Simulation summary

KHg2F5 (Immm)
functional: HSE06
calculated electronic band gap: 3.2 eV

Mo2WPt6Cu3 (Cmmm), -1% isotropic strain within the (001) plane
functional: HISS
calculated electronic band gap: 0.0 eV

MoNi7 (P-6m2), under biaxial strain of +1% in the (0001) plane, other dimensions fixed
functional: HSE12s
calculated electronic band gap: 0.0 eV

PtNi3 (I4/mmm), ferromagnetic configuration
functional: LDA (VWN)
calculated electronic band gap: 0.0 eV

Ba2TiSnO6 (P4/mmm), [001]–[110] shear strain: +3.6%
functional: TASK
calculated electronic band gap: 3.5 eV

YHCl2 (P63/mmc), -0.5% uniaxial strain along [1-100]
functional: DD-RSH-CAM
calculated electronic band gap: 6.6 eV

C18H4F4N4S4 (P-1)
functional: HISS
calculated electronic band gap: 2.3 eV

Pb4Ge7C5 (Pm), on the lattice of Sn4Ge7C5
functional: r²SCAN
calculated electronic band gap: 0.0 eV

Ca6Cd2N (Fm-3m), -1% isotropic strain within the (111) plane
functional: r²SCAN
calculated electronic band gap: 0.0 eV

C7H5Br2NO2 (P-1), +1% uniaxial strain along [010]
functional: r2SCAN+rVV10
calculated electronic band gap: 2.9 eV

Ag3PS4 (I-42m), -1% biaxial strain in the (001) plane
functional: evGW@r2SCAN
calculated electronic band gap: 2.4 eV
experiment: unstrained Ag3PS4 (Pmn21): band gap 2.43 eV (powder, diffuse reflectance)

Cs3SO4H (P-43m), uniaxial strain ∥ [111]: +1%
functional: HSE06
calculated electronic band gap: 3.9 eV

indium monosulfide (InS) (F-43m), at a pressure of 1.5 GPa
functional: HSE06
calculated electronic band gap: 0.0 eV
experiment: InS (orthorhombic, Pnnm) at ambient pressure: band gap 1.9 eV

Tl2PdHg2Cl8 (C2/m)
functional: DD-r2SCANH
calculated electronic band gap: 3.8 eV

Ba3TaSe6 (C2/m)
functional: HSE06
calculated electronic band gap: 0.0 eV

TlFeF6 (R-3)
functional: HSE06
calculated electronic band gap: 4.1 eV

ordered Sn0.25Ge0.75Te (Pmmm), at a pressure of 0.5 GPa
functional: B3LYP
calculated electronic band gap: 0.5 eV

zirconium monosilicide (ZrSi) (Cmmm), in the TiSi lattice
functional: r2SCAN+rVV10
calculated electronic band gap: 0.0 eV
experiment: unstrained ZrSi (phase not stated): band gap 0 eV (metallic, no gap)

LiFeBr2I2 (C2)
functional: HSE06
calculated electronic band gap: 2.6 eV

PbN3I (P2_1/m)
functional: r2SCANh
calculated electronic band gap: 3.2 eV

PbSrSc4O8 (P-31m), on the lattice of BaSrSc4O8
functional: SCAN+rVV10
calculated electronic band gap: 3.3 eV

CoPd2Ni2 (I4mm)
functional: HSE06
calculated electronic band gap: 0.0 eV

Nb3TaVN5 (Cm), -2% isotropic strain within the (001) plane
functional: r²SCAN
calculated electronic band gap: 0.0 eV

TaIrCoZn (F-43m)
functional: MN12-SX
calculated electronic band gap: 0.0 eV

MgLa2ZrO6 (R-3), +0.5% isotropic strain within the (0001) plane
functional: M06-HF
calculated electronic band gap: 13.2 eV

C4H10N2O4 (P212121)
functional: HSE06+D3
calculated electronic band gap: 6.6 eV
experiment: optical gap 5.1 eV (single crystal, UV-vis absorbance and diffuse reflectance edge)

Re2IrNi3Ga2 (P-4m2), in the Mn2IrNi3Ga2 lattice
functional: HSE06
calculated electronic band gap: 0.0 eV

scandium dioxide (ScO2) (C2/m), -2.4% isotropic strain within the (001) plane
functional: HSE12
calculated electronic band gap: 5.7 eV

SiSe2 (C2/c)
functional: HSE06
calculated electronic band gap: 1.7 eV
experiment: SiSe2 (phase not stated): band gap 2.4 eV

RuIn2 (P4/mmm)
functional: r2SCAN+rVV10
calculated electronic band gap: 0.0 eV

TiMo2SSe5 (P3m1)
functional: HSE12s
calculated electronic band gap: 0.0 eV

Sr2CuFeO3Se (P4/nmm)
functional: PBEsol+DMFT
calculated electronic band gap: 1.7 eV